Simulation summary

NbVAl₆ (space group P4/mmm, No. 123), neutral vacancy on the Al sublattice (next to 8 Al and 4 V), supercell size: 32 atoms, reference: pure elements | r2SCAN | E_form 2.38 eV
W3Cr2N5 (space group P-6m2), neutral Cr vacancy, 40-atom cell | PBEsol | D(E) averaged from about 0.4 eV below to about 0.4 eV above E_F 0.574 states/eV per atom | total spin magnetic moment of the cell 0.069 μB | largest atomic spin magnetic moment 0.512 μB
Mo2NbVSe8 (space group Pmm2) | PBEsol | magnetic moment per atom 0.00 μ_B/atom
Sr₃Al₁₁ (space group C2/m, No. 12), Ge substitutional on Al (12-fold site), site fraction 1/22 | r2SCAN (remark: doubtful: the cells may differ in a second way, such as a distortion that only some of them made, so their differences needn't come from the stated change) | D(E) averaged from about 0.4 eV below to about 0.4 eV above E_F 0.285 states/eV per atom
Fe₂Pt₂Ni₃ (space group I4/mmm, No. 139), Ir substitutional on Pt, site fraction 1/10 | r2SCAN | D(E) averaged from about 0.4 eV below to about 0.4 eV above E_F 0.956 states/eV per atom | spin polarization near the Fermi level -62.11 % | total spin magnetic moment of the cell 45.5 μB | largest atomic spin magnetic moment 3.176 μB
ordered Sn₀.₂₅Si₀.₂₅Ge₀.₅ (space group Pmc2₁, No. 26), neutral Ge-on-Si antisite, supercell size: 32 atoms, reference: pure elements | r2SCAN | E_form -0.03 eV
Hf3Zr2C2N3 (space group Cm), neutral N-on-C antisite (next to 6 Hf), 30-atom cell | r2SCAN | average outward displacement of the defect's nearest neighbors 0.023 Å | largest atomic shift in the host crystal 0.026 Å
PbO₂ (lead(IV) oxide) (space group C2/m, No. 12) | TM (remark: doubtful: it includes the strain energy of another functional's geometry) | ΔE_f -0.91 eV per atom [observed: PbO2 (β, tetragonal, P42/mnm): formation enthalpy = -276.6 kJ/mol (298 K)]
V₂Ru₃Ir₃ (space group P-6m2, No. 187), Cu substitutional on Ir, site fraction 1/9 | PBEsol | ΔE_sub 1.09 eV
ordered Hf₀.₂₅Zr₀.₂₅Ti₀.₅O₂ (space group I-4, No. 82) | PBEsol | ε_∞ (isotropic average) 5.977 | mean long-wavelength refractive index 2.445 | double refraction (n_e − n_o) -0.195
HfWPd₂Si₂ (space group Pmn2₁, No. 31) | PBEsol (remark: doubtful: the cell and its end members may not have kept one structure) | formation energy referenced to the Pnma phases of WPdSi and HfPdSi -8.696 meV atom⁻¹
anticotunnite lithium sulphide, (0 1 0) slab, 9.4 Å thick layer | rSCAN | VBM depth below vacuum 5.33 eV
HfS (hafnium monosulfide) (space group I4₁md, No. 109), (1 1 0) slab, 13.1 Å thick layer | r2SCAN | mean nearest-neighbor separation 2.561 Å | slab thickness between the outermost nuclei 12.29 Å | minimum interatomic distance 2.472 Å
InAlSe2 (space group Cc) | PET-OMAD-S (machine-learned potential) | VRH shear modulus G 14.50 GPa | Hill-averaged Young's modulus 36.24 GPa | Poisson's ratio (Voigt–Reuss–Hill average) 0.250 | isotropic aggregate V_P 2.996 km s⁻¹ | S-wave velocity of the polycrystalline material 1.730 km s⁻¹ | θ_D^el 193.8 K
MgNi5P2 (space group Immm), (010) surface, 15.9 Å film | r2SCAN | surface energy γ 1.80 J/m2
Mn₂Rh₃Sb (space group P-3m1, No. 164), (10-10) slab, 11.3 Å thick layer | r2SCAN | computed bandgap 0.00 eV
Au3Ag3Ga (space group P63/m), Cd substituting for Ga, 1 in 4 | BEEF-vdW | ΔE_sub -0.17 eV
La₉In₃N₂ (space group P-3m1, No. 164), neutral La self-interstitial, 28 atoms/cell | HSE06 | D(E) averaged from about 0.4 eV below to about 0.4 eV above E_F 0.637 states/eV per atom
2H-tungsten diselenide, Pt substitutional on W, site fraction 1/8 | LDA | computed max. energy gap near E_F 0.239 eV | computed occupied-unoccupied gap 0.239 eV [observed: undoped WSe2 (2H, P63/mmc): band gap = 1.2 eV]
kesterite-type MgCu₂SnSe₄, Bi substitutional on Sn, site fraction 1/4 | r2SCAN | ΔE_sub 0.98 eV
SrCu₂O₃ (space group Cmmm, No. 65), Sc substitutional on Sr, site fraction 1/9 | r2SCAN+D3(BJ) | D(E) averaged from about 0.4 eV below to about 0.4 eV above E_F 0.311 states/eV per atom
V₃Ta₂NbC₆ (space group P4mm, No. 99), neutral vacancy on the Ta sublattice (site 2 of 2), supercell size: 48 atoms, reference: pure elements | optPBE-vdW (remark: doubtful: it includes the strain energy of another functional's geometry) | E_form 4.77 eV
ordered In₀.₅Ga₀.₅Te₀.₂₅S₀.₇₅ (space group Fmm2, No. 42) | MS1 | average volume per atom 26.3 Å^3/atom
Zr₂VPdN (space group P4/mmm, No. 123), C substitutional on N, site fraction 1/6 | HSE06 (remark: doubtful: the cells may be in different spin or electronic states, so their differences needn't come from the stated change) | ΔE_sub -0.34 eV